First-principles data

formula  space group  case  method  remark  result  observed
Ag1 In1 O2  Pmc2_1, #26  with the lattice vectors of AgBiO2  DFT-PBE  -  density of states within about 0.2 eV of the Fermi level 0.348 states/eV per atom  -
Bi1 Ge2 S5 Sb1  -  ultrathin sheet, ε_biax = +1.5% in plane  DFT-PBE  -  energy relative to the unstrained cell 3.459 meV/atom; mean in-plane stress, positive in tension 2.419 N/m  -
CsGeI2Br  Pmmm  +1% uniaxial strain along [100]  GLLB-SC  -  mean electron mass 0.25 m_e  -
ZrSi2CGe2  P3m1  -  DFT-PBE  -  density of states within about 0.2 eV of the Fermi level 0.466 states/eV per atom  -
Al1 As1 In1 Sb1  Pmm2, #25  ε_[001] = +3.6%, uniaxial  vdW-DF-cx  -  energy relative to the unstrained cell 5.973 meV/atom; uniaxial stress, positive in tension 1.850 GPa  -
As1 Br1 Mo1  R3m, #160  -  PBE+D3(BJ)  -  computed band gap 0.4 eV  -
ZrSn2GeO8  Cmm2  -  DFT (r2SCAN)  -  density 6.301 g/cm³; mean distance to the nearest neighbour 1.972 Å; lattice constant a 6.639 Å; lattice constant b 6.689 Å; lattice constant c 6.282 Å; mean distance from the Zr site to its 6 nearest neighbours 2.088 Å  -
Ru3 Si2 Th1  P6/mmm, #191  +1% biaxial strain parallel to (11-20)  DFT (r2SCAN)  -  lattice constant a 5.675 Å; lattice constant c 3.596 Å; density 9.880 g/cm³; mean distance to the nearest neighbour 2.562 Å; shortest distance from Th to its first shell of neighbours 3.249 Å; longest distance from Th to its first shell of neighbours 3.596 Å  -
FeMn2Ni  P4/mmm  -  DFT-PBE  not the ground state  density 8.762 g/cm³; mean distance to the nearest neighbour 2.450 Å; lattice constant a 3.465 Å; lattice constant c 3.542 Å; mean distance from the Mn site to its 12 nearest neighbours 2.468 Å  -
As1 Ga2 In2 N3  P3m1, #156  2 GPa  PBE+D3(BJ)  -  volume 16 Å³/atom  -
Al8C3Sn3  C2/m  at 5 GPa  DFT (r2SCAN)  doubtful  density of states within about 0.4 eV of the Fermi level 0.228 states/eV per atom  -
c-ZrO2  -  -  TPSS  -  volume 11 Å³/atom  volume = 11.34 Å³/atom (diffraction)